crystal & symmetry & system & functional & remark & result & lab value \\
\hline
SnCa6GeO2 & P4/mmm, #123 & biaxially strained by +2.4% in the (001) plane, cell otherwise fixed & SevenNet-l3i5 (machine-learned potential) & - & energy relative to the unstrained cell 10.16 meV/atom; mean in-plane stress, positive in tension 2.913 GPa & - \\
MoSSe & - & sheet, -1% biaxial strain in its plane & PET-OMAD-S (machine-learned potential) & - & lowest optical phonon at the zone centre (negative if imaginary) 132.2 cm⁻¹ & - \\
LuSi & Cmcm, #63 & - & DFT-PBEsol & without LO-TO splitting & highest zone-center phonon 372 cm⁻¹ & - \\
4H-SiC & P63mc & -0.5% uniaxial strain along [0001] & Vashishta (force field) & - & energy relative to the unstrained cell 0.272 meV/atom; uniaxial stress, positive in tension -1.601 GPa & - \\
WC-type MoN & P-6m2 & +2% uniaxial strain along [1-100] & DFT-r2SCAN & without LO-TO splitting & highest zone-center phonon 494 cm⁻¹ & - \\
rhombohedral In2O3 & - & - & DFT (LDA) & - & volume 12.6 Å³ per atom & volume 12.61 Å³/atom (diffraction) \\
Nb4Ta2AsP5 & Cm, #8 & +1% [010] uniaxial strain & PET-MAD-S 1.6 (machine-learned potential) & - & volume 16.2 Å³ per atom & - \\
FeGaO3 & R32, #155 & +1.2% (11-20) biaxial strain & optB88-vdW & not the ground state & magnetic moment 1.00 μB per atom & unstrained FeGaO3 (orthorhombic Pc2_1n, Pna21): saturation moment per atom 0.09 μB (ceramic, 5 K, vibrating sample magnetometry) \\
Pt2BaS3 & P4_12_12, #92 & +1.6% (001) biaxial strain & DFT-PBE & - & volume 24.8 Å³ per atom & unstrained Pt2BaS3 (P41212): volume 23.55 Å³/atom (diffraction) \\
Mg2Li4SiGeO8 & Pm, #6 & - & DFT-PBEsol & - & mean distance from the Mg site to its 4 nearest neighbours 1.979 Å & - \\
InB3N4 & P-43m, #215 & - & GFN1-xTB (tight binding) & - & volume 8.2 Å³ per atom & - \\
La3FeAl2O9 & Cmmm & +3% biaxial strain in the (001) plane & DFT (LDA) & - & magnetic moment 0.27 μB per atom & - \\
ZnMgO2 & P3m1, #156 & -1% (0001) biaxial strain & PET-OMat-S (machine-learned potential) & - & energy relative to the unstrained cell 1.487 meV/atom; mean in-plane stress, positive in tension -1.983 GPa & - \\
PtPdAuCd & P2/m & +1.5% biaxial strain in the (001) plane & DFT-PBEsol & - & volume 16.4 Å³ per atom & - \\
TiZrPb2O6 & Pmm2, #25 & - & DFT (LDA) & doubtful & hole mass (harmonic mean over directions) 0.480 m_e & - \\
V6CN5 & P2/m & - & optB86b-vdW & - & density of states within about 0.4 eV of the Fermi level 0.805 states/eV per atom & - \\
GeSi3O8 & C2 & at 12 GPa & HSE06@PBE & - & calculated smallest direct gap 6.766 eV & - \\
CoFe2Si & P4/mmm, #123 & - & PET-OMat-S (machine-learned potential) & - & volume 11.2 Å³ per atom & - \\
MgGeN2 & R3m, #160 & -1.6% (0001) biaxial strain & WC & - & energy relative to the unstrained cell 6.297 meV/atom; mean in-plane stress, positive in tension -5.290 GPa & - \\
ZrHfO4 & Pmmn, #59 & +2% (001) biaxial strain & GW (G₀W₀@PBE) & - & calculated smallest direct gap 5.469 eV & - \\
ScGaN2 & P4/mmm, #123 & - & DFT-PBE & - & formation energy -0.89 eV per atom & - \\
A15 PtCr3 & - & P42/mmc starting geometry & DFT-r2SCAN & - & formation energy 0.22 eV per atom & - \\
LuIn3 & Pm-3m & - & vdW-DF-cx & without LO-TO splitting & highest zone-center phonon 143 cm⁻¹ & - \\
NiCu & Pmmn & +1.5% biaxial strain in the (001) plane & DFT-PBEsol & - & longest distance from Ni to its first shell of neighbours 2.565 Å; strain normal to the (001) plane -1.375 % & - \\
PtNiPd2Ge4 & Pm, #6 & - & SevenNet-0 (machine-learned potential) & - & bulk modulus 124 GPa & - \\
Al2BiTiO6 & R3, #146 & at the lattice parameters of TiBiFe2O6 & WC & - & magnetic moment 0.10 μB per atom & - \\
ZnMgSe2 & P6_3mc, #186 & +1.2% (0001) biaxial strain & DFT (LDA) & - & strain normal to the (0001) plane -0.941 % & - \\
AlNb4C3 MAX phase & - & - & PET-OMat-S (machine-learned potential) & - & volume 13.2 Å³ per atom & - \\
Ti2NiFe3O8 & C2/c, #15 & - & PBE+U & - & lattice constant a 10.59 Å; lattice constant b 6.074 Å; lattice constant c 10.60 Å; β of the conventional cell 110.8 ° & - \\
WAlN2 & Pmm2 & - & PET-OMat-S (machine-learned potential) & without LO-TO splitting & highest zone-center phonon 608 cm⁻¹ & - \\
Ge2SSe & - & free-standing 2D crystal & r2SCAN+rVV10 & - & electron affinity 3.20 eV & - \\
bcc Al & - & - & revPBE & - & density of states within about 0.2 eV of the Fermi level 0.436 states/eV per atom; mean Fermi velocity 15.85 10⁵ m/s & - \\